Computed values

When IrSCl (P63mc) is calculated with DFT-HSE06, the theoretical bandgap is 2.73 eV.

When CaPd3O6 (Cmmm) is calculated with DFT-r2SCAN, the direction-averaged CLTE at 300 K (full QHA with r2SCAN) is 6.6 ×10⁻⁶ K⁻¹, the degree of cancellation of the positive thermal expansivity contribution by negative-γ phonon modes at T = 300 K (r2SCAN meta-GGA) is 1 % and the κ_lat/α_linear (r2SCAN, 300 K) is 6.32 MW/m.

We ran DFT-r2SCAN on alpha-Sn₄Ir and found that its volume is 23.3 Å³ per atom. In experiments on Sn4Ir (I41/acd), the volume is 22.66 Å³/atom (diffraction).

We ran G0W0 with spin-orbit coupling on Sc₂TeS₂ (Immm) and found that its theoretical bandgap is 1.91 eV.

When Hf2TiIr3Zn3 (Cmcm) is calculated with Meep, on r2SCAN, the dense L/S contrast of the mask is 93.8 % and the two-pitch best-focus delta of the mask is 8.0 nm.

We ran DFT-PBEsol on the (331) surface of RhNiY₂ (Fm-3m) (no spin) and found that its surface energy is 1.35 J m-2.

When Mn₃CuN₄ (I4/mmm) is calculated with DFT-r2SCAN, the total magnetic moment per atom is 0.00 μB per atom.

When W₂Nb (I4/mmm) is calculated with DFT-r2SCAN, the formation energy per atom is -0.06 eV atom⁻¹.

We ran DFT-r2SCAN on Re3CoOs (Amm2) and found that its total magnetic moment per atom is 0.00 μB per atom.

When PbSn2GeTe4 (Cm) (temperature: 600, doping: 19) is calculated with DFT-r2SCAN, the m*_cond (10¹⁹ electrons/cm³, 600 K) is 0.26 m_0, the electron Fermi-surface complexity factor (carrier density 10¹⁹ cm⁻³, T = 600 K) is 5.8, the n-type PF_max (600 K, τ = 10 fs) is 92.7 μW/(cm K²), the best-axis power factor S²σ at optimal electron doping at 600 K for a relaxation time of 10 fs is 103.9 μW/(cm K²), the n-type power factor anisotropy at 600 K (best-axis peak over worst-axis value at the same doping) is 1.3 and the conductivity effective mass m*_c for 10¹⁹ cm⁻³ p-type doping at 600 K is 0.17 m_0.

When RbB₄N₄ (P-3m1) is calculated with r2SCAN+rVV10, from the optical spectrum, the intraband plasma frequency is 2.45 eV.

When HfPbS₃ (R3c) is calculated with r2SCAN+rVV10, the total magnetic moment per atom is 0.00 μB per atom.

When barium tetragermanate (P321) is calculated with DFT-HSE06, the volume is 13.3 Å³ per atom. Experiment gives BaGe4O9 (P3) a volume of 13.17 Å³/atom (diffraction).

When TeSe (P1) is calculated with r2SCAN+rVV10, the theoretical bandgap is 0.65 eV. Experimentally, Se0.5Te0.5 (alloy, P3121) has an optical gap of 0.75 eV (approximate, nominal composition, optical absorption).

When NbTiDyCaO₄N₂ (P2₁) is calculated with MS2, the calculated density is 6.14 g/cm3.

We ran DFT-r2SCAN on BeIr₃RuSi₂ (Pnma) and found that its dω/dP of the highest-frequency Γ-point mode is 2.98 cm⁻¹ per GPa, its Grüneisen constant of the highest-wavenumber vibration at the Brillouin zone centre is 1.71, its dω/dP of the highest Raman-active mode is 3.02 cm⁻¹ per GPa, its bulk modulus under hydrostatic pressure is 264 GPa, its maximum zone-center phonon frequency without the nonanalytic correction is 461 1/cm and its frequency increase Δω of the highest Raman mode on a linear contraction of 1% is 24.0 1/cm.

We ran r2SCANh, of the electrons alone, at long wavelengths on bismuth pyrotitanate (P4₁2₁2) and found that its refraction index is 2.478 and its birefringence is 0.017.

We ran DD-r2SCANH with spin-orbit coupling on Sn₃Ca₂O₈ (R-3m) and found that its difference between the lowest direct and fundamental band gaps (E_dir − E_g) in DD-r2SCANH is 0.11 eV.

When Bi₂BaO₆ (P-31m) is calculated with DFT-HSE06, the theoretical min. direct gap is 2.85 eV. As measured, it has an optical gap of 1.93 eV (diffuse reflectance).

We ran r2SCAN with independent particles and HSE06's gap, at long wavelengths on Cu₄Ge₂HI₄Br (P3m1) and found that its IPA birefringence Δn(0) in the static limit is 0.116 and its independent-particle refractive index in the long-wavelength limit is 2.45.

We ran DFT-PBEsol on ScTi2N3 (P-3m1) and found that its phonon-limited electrical resistivity at 300 K in the lowest-resistivity direction is 19.04 uOhm cm, its electrical resistivity anisotropy ratio (max/min) is 1.44, its phonon contribution to the electrical resistivity at 77 K (Ziman formula) is 1.19 uOhm cm, its temperature coefficient of resistivity (TCR) due to electron-phonon scattering at 300 K is 0.469 % per K, its electron momentum relaxation time at 300 K (Drude model) is 8.2 fs and its PBEsol plasma energy is 5.30 eV.

We ran DFT-r2SCAN on germanium monoxide (P2₁2₁2₁) and found that its lattice contribution to the thermal conductivity at 300 K, maximized over direction (Boltzmann equation, r2SCAN functional) is 2.75 W/(m·K).

We ran DFT-r2SCAN on Zr₂ScC₃ (C2/m) and found that its rigidity modulus is 67 GPa and its modulus of elasticity in tension is 174 GPa.

We ran DFT-r2SCAN on Al₄AgCs₃O₈ (Pca2₁) and found that its formation energy per atom is -2.56 eV atom⁻¹.

We ran r2SCAN+rVV10 on the (11-20) surface of Ga₃AsSe₃ (R3m) and found that its surface energy is 0.80 J m-2.

We ran DFT-r2SCAN on ZnFe₃ (Fm-3m) and found that its largest atomic magnetic moment is 2.89 μ_B, its saturation magnetisation μ_0M_s is 1.90 T, its magnitude of the spin polarization at the Fermi level is 18 % and its ferromagnetic stabilization energy relative to the lowest competing magnetic order is 124 meV per magnetic atom.

We ran r2SCAN+U on cesium ferrate (Pnma) and found that its calculated density is 4.36 g/cm3 and its energy above the convex hull of competing phases is 45 meV per atom.

We ran DFT-r2SCAN on Pt₄PdS₅ (Cccm) (temperature: 300) and found that its lattice contribution to the thermal conductivity at 300 K, maximized over direction (Boltzmann equation, r2SCAN functional) is 45.18 W/(m·K), its direction-averaged phonon thermal conductivity of the isotopically pure crystal at 300 K from the Boltzmann transport equation with r2SCAN is 42.47 W/(m·K), its proportion of heat-carrying phonon scattering due to four-phonon interactions in an r2SCAN BTE calculation at 300 K is 10.0 %, its phonon mean-free-path at a normalised accumulated thermal conductivity of 0.5 at 300 K (Peierls–Boltzmann equation, r²SCAN) is 176.8 nm, its lattice thermal conductivity along the a axis at 300 K from the Boltzmann transport equation with r2SCAN is 45.18 W/(m·K) and its κ_lat,b (300 K, BTE, r2SCAN) is 32.07 W/(m·K).

We ran DFT-HSE06 on Cd3V2O8 (P21/c) and found that its theoretical min. direct gap is 4.55 eV.

When the (101) surface of Pt₃CuO₄ (Cmmm) is calculated with r2SCAN+rVV10, the surface energy is 1.69 J m-2.

When BeIr (P-6m2) is calculated with DFT-r2SCAN, the bulk modulus B is 254 GPa.

When the (331) surface of purple plague (AuAl₂) (Fm-3m) is calculated with DFT-r2SCAN, the surface energy is 1.31 J m-2.